First-principles data

DFT (r2SCAN) run on Ca2CuO2Cl2 in I4/mmm, +2.4% biaxial strain in the (001) plane finished: atomic volume = 16.4 A^3/atom [expt.: unstrained Ca2CuO2Cl2 (I4/mmm): volume 15.99 Å³/atom (diffraction)]
WC run on CuCdZn4O6 in R3, No. 146 finished: net magnetic moment μ = 0.08 Bohr magnetons per atom
PBEsol+U run on CdBe4SSe4 in Imm2 (remark: doubtful) finished: hole eff. mass (directional harmonic avg.) = 0.469 m_e
DFT (LDA) run on WMoC2 in Pmm2, No. 25 finished: average DOS within approximately ±0.2 eV of the Fermi level = 0.189 states/eV per atom, average Fermi velocity = 5.133 10⁵ m/s
DFT (r2SCAN) run on TaNbP2 in P-6m2, at 4 GPa (remark: without LO-TO splitting) finished: maximum zone-center phonon frequency (no LO-TO splitting) = 410 cm-1
DFT (r2SCAN) run on Al (aluminum), pressurized to 8 GPa finished: atomic volume = 14.8 A^3/atom [expt.: Al (Fm-3m) at ambient pressure: volume 16.60 Å³/atom (diffraction)]
DFT (LDA) run on PdTaNbSe6, ultrathin sheet, lattice fixed to that of PdTaNbS6 finished: calculated band-gap energy = 0.00 eV
DFT-PBEsol run on CoAg2Cu in Ama2 finished: atomic volume = 13.9 A^3/atom
rev-vdW-DF2+U run on cubic potassium manganese trifluoride, opposite spins on successive (001) layers (remark: doubtful: it includes the strain energy of another functional's geometry) finished: total energy relative to the ferromagnetically initialized calculation = -3.90 meV per Mn atom
DFT-PBEsol run on B2 AgZn finished: lattice parameter a = 3.120 Å, theoretical density = 9.472 g cm⁻³, ⟨d_NN⟩ = 2.702 Å [expt.: a = 3.16 Å (β', CsCl type, 298 K)]
DFT-PBEsol run on YInAlN3 in Imm2, No. 44, pressurized to 16 GPa finished: atomic volume = 11.0 A^3/atom
DFT-PBEsol run on Ag4CuNiSn2 in Pm, -2.4% biaxial strain in the (010) plane finished: average DOS within approximately ±0.2 eV of the Fermi level = 0.373 states/eV per atom, strain energy E_s = 9.873 meV atom⁻¹, mean in-plane stress σ_∥ (positive = tensile) = -4.026 GPa
MACE-MPA-0 (machine-learned potential) run on cubic strontium titanium oxide in Pm-3m, No. 221, optimized from Pm-3m input geometry finished: formation energy from the elements = -3.30 eV atom⁻¹ [expt.: formation enthalpy -398.9 kcal/mol, or -3.46 eV/atom]
DFT-PBE run on In2GaNAs2 in Cm, No. 8 (remark: doubtful: it includes the strain energy of another functional's geometry) finished: formation energy from the elements = -0.09 eV atom⁻¹
DFT-PBEsol run on AgTaO3 (silver tantalate) in R-3c, No. 167, uniaxially strained by -0.75% along [0001] (remark: without LO-TO splitting) finished: maximum zone-center phonon frequency (no LO-TO splitting) = 907 cm-1
DFT-PBE run on CuZr in Pm-3m, No. 221 (remark: doubtful) finished: net magnetic moment μ = 0.18 Bohr magnetons per atom
SevenNet-l3i5 (machine-learned potential) run on ZnTa2O6 (zinc tantalate) in P42/mnm, No. 136 finished: isotropic shear modulus μ (Hill approximation) = 76.21 GPa, VRH Young's modulus = 200.8 GPa, elastic modulus C11 = 235.3 GPa, elastic modulus C12 = 152.4 GPa, elastic modulus C13 = 138.0 GPa, elastic modulus C33 = 337.8 GPa
MACE-MPA-0+D3(BJ) (machine-learned potential) run on HfPtS4 in P2/m (remark: without LO-TO splitting) finished: maximum zone-center phonon frequency (no LO-TO splitting) = 340 cm-1
GW (G0W0@PBE) run on tetragonal PbTiO3 in P4mm, +1.6% uniaxial strain along [001] finished: calculated E_g (direct) = 4.491 eV
DFT-PBE run on MgZrO3 in C2/m finished: ⟨d_NN⟩ (Zr site, 4-fold coordination) = 1.980 Å
DFT-PBE run on SnZn3S4 in P4/mmm, No. 123 finished: lattice parameter a = 3.794 Å, c lattice constant = 10.44 Å, theoretical density = 4.896 g cm⁻³, ⟨d_NN⟩ = 2.510 Å
vdW-DF-C09 run on ZrPtS4 in P2/m, No. 10, uniaxially strained by -1.5% along [010] finished: hole eff. mass (directional harmonic avg.) = 0.522 m_e
DFT (r2SCAN) run on GaAl11 in Amm2, No. 38 finished: average DOS within approximately ±0.4 eV of the Fermi level = 0.361 states/eV per atom
optB88-vdW run on InBi3Te3 in R3m, No. 160 (remark: doubtful: the average over energy may be far from the value at the Fermi level itself, and can even change the other way) finished: average DOS within approximately ±0.2 eV of the Fermi level = 0.434 states/eV per atom
DFT (r2SCAN) run on ZrTiSn2S8 in C2/m, No. 12 finished: shortest Sn–neighbor distance in the first coordination shell = 2.548 Å, distance from tin to the furthest atom in its first coordination sphere = 2.613 Å
PBE+D3 run on Se (selenium) in P3121, No. 152 finished: wavenumber of the lowest-lying optical phonon at the Brillouin zone centre (negative if imaginary) = 115.0 cm-1
DFT (r2SCAN) run on In2BSb3 in P-3m1, No. 164, -1% (11-20) biaxial strain (remark: doubtful) finished: strain energy E_s = 1.201 meV atom⁻¹
DFT-PBE run on MnS (manganese monosulfide) in P63/mmc, No. 194, pressurized to 2 GPa finished: calculated band-gap energy = 0.00 eV
HSE06@PBE run on Cs2Se (caesium selenide) in P63/mmc, No. 194 finished: calculated E_g (direct) = 2.733 eV
revPBE run on In3GaNAs3 in Pm, No. 6 (remark: doubtful: it includes the strain energy of another functional's geometry) finished: formation energy from the elements = -0.06 eV atom⁻¹
GFN1-xTB (tight binding) run on hcp tin in P63/mmc, No. 194 (remark: without LO-TO splitting) finished: maximum zone-center phonon frequency (no LO-TO splitting) = 238 cm-1 [expt.: Sn (β-Sn, I41/amd): highest zone-centre phonon 132.5 cm⁻¹ (Γ5 mode, neutron scattering)]
PET-OMat-S (machine-learned potential) run on K in Im-3m finished: aggregate compressional wave velocity V_P = 2.635 km/s, polycrystalline transverse sound velocity = 1.371 km/s, elastic-constant Debye temperature T_D = 109.4 K [expt.: longitudinal speed of sound 2.23 km/s (298 K), transverse speed of sound 1.12 km/s (cubic, 0 K), Debye temperature 100 K (bcc, 298 K)]